crystal & space group & case & functional & remark & result & experiment \\
\hline
lead tin arsenide (PbSnAs$_2$) & R3m & - & GGA-PBEsol & - & cell volume per atom 30 Å³ per atom & - \\
CdBeSSe & P3m1 & - & GGA-PBEsol & - & C$_{13}$ 43.02 GPa; C$_{33}$ 161.1 GPa; C$_{44}$ 23.67 GPa; Voigt-Reuss-Hill Poisson ratio ν$_{VRH}$ 0.322; speed of sound (longitudinal, polycrystalline) 4.556 km/s; transverse elastic wave velocity in the polycrystal 2.337 km/s & - \\
K4MoCO6 & C2 & - & GGA-PBEsol & - & ΔH$_f$ -1.6 eV atom⁻¹ & - \\
CGeSi$_{14}$ & P$\bar{4}$2m & - & GFN1-xTB (tight binding) & - & bulk elastic modulus 94 GPa & - \\
scandium chloride (ScCl$_3$) & P6$_3$/m & - & GGA-PBEsol & - & cell volume per atom 27 Å³ per atom & ScCl3 (R-3): volume 26.11 Å³/atom (293 K, diffraction) \\
hexagonal Mo2 Re1 S8 W1 & P-6m2, no. 187 & biaxially strained by +2.4% in the (0001) plane & GFN1-xTB (tight binding) & doubtful: it relaxed to a cell whose proportions differ from the given one's by over 8% & cell volume per atom 18 Å³ per atom & - \\
aluminum tantalum oxide (AlTaO$_4$) & P1 & Cm site ordering, fraction of unlike pairs = 62% & HSE03 & - & computed VBM–CBM gap 5.1 eV & - \\
ilmenite-type LiNbO$_3$ & R$\bar{3}$ & (0001) biaxial strain, ε$_∥$ = +2.4%, ε$_⊥$ = 0 & PET-OMat-S (machine-learned potential) & - & strain energy 11.57 meV per atom; average of the two in-plane principal stresses (tension taken as positive) 6.362 GPa & - \\
HfZrO4 & P21/c & -3% biaxial strain in the (001) plane & CHGNet 0.3.0 (machine-learned potential) & - & cell volume per atom 13 Å³ per atom & - \\
ZnSiN$_2$ & R3m & - & GGA-PBE & - & computed minimum direct band gap 0.735 eV & - \\
lead tin titanium oxide (Pb$_3$SnTi$_2$O$_9$) & Cmmm & - & GGA-PBEsol & - & cell volume per atom 13 Å³ per atom & - \\
Sn$_4$GeS$_3$Te$_2$ & Cm & - & GGA-PBEsol & - & cell volume per atom 26 Å³ per atom & - \\
calcium tantalum oxide (CaTa$_2$O$_6$) & P4$_2$/mnm & - & GGA-PBEsol & - & ΔH$_f$ -3.0 eV atom⁻¹ & - \\
clausthalite (PbSe) & - & - & GGA-PBEsol & - & cell volume per atom 28 Å³ per atom & volume 28.45 Å³/atom (120 K, diffraction) \\
gallium aluminum nitride (GaAl$_2$N$_3$) & P6$_3$mc & - & PBEsol+D3 & - & computed VBM–CBM gap 3.4 eV & GaAl2N3 (alloy, P63mc): band gap 4.87 eV (film, optical transmittance and reflectance) \\
nickel antimonide (Ni$_3$Sb) & P6$_3$/mmc & +1.5% isotropic strain within the (0001) plane & PET-OMAD-S (machine-learned potential) & - & strain energy 4.500 meV per atom; average of the two in-plane principal stresses (tension taken as positive) 3.714 GPa & - \\
SnSi$_7$C$_8$ & R3m & uniaxial [11$\bar{2}$0] strain of -1% & GGA-PBE & - & cell volume per atom 11 Å³ per atom & - \\
strontium niobium ruthenium oxide (Sr$_3$NbRu$_2$O$_9$) & Cmmm & - & GGA-PBE & - & density of states within about 0.4 eV of the Fermi energy 0.357 states/eV per atom; spin polarization near the Fermi level -39.64 %; largest local spin magnetic moment μ$_{spin}$ 1.045 μ_B & - \\
Mo$_4$S$_3$Se$_2$Te$_3$ & Pm & (001) biaxial strain, ε$_∥$ = +3%, ε$_⊥$ = 0 & HSE06@PBE & - & computed minimum direct band gap 1.407 eV & - \\
MgLu & Pm-3m & on the lattice of MgLa & WC & - & density of states within about 0.2 eV of the Fermi energy 1.129 states/eV per atom; average v$_F$ 4.120 10⁵ m/s & - \\
indium gallium selenide (In$_3$Ga$_5$Se$_8$) & - & two-dimensional (2D) nanosheet, isotropic in-plane strain of -2% & LDA & - & computed minimum direct band gap 2.126 eV & - \\
CdMg$_2$ZnS$_3$Se & Cm & -2.4% isotropic strain within the (001) plane & PBE0@PBE & - & computed VBM–CBM gap 3.8 eV & - \\
Al-Mo-Co compound AlMoCo$_4$ & F$\bar{4}$3m & - & PET-OMat-S (machine-learned potential) & - & speed of sound (longitudinal, polycrystalline) 6.169 km/s; transverse elastic wave velocity in the polycrystal 3.174 km/s; elastic Debye temperature θ$_D$ 464.9 K & - \\
SnGe$_2$SiO$_8$ & Pmmm & - & GGA-PBE & - & harmonic mean of the directional hole effective masses 1.543 m₀ & - \\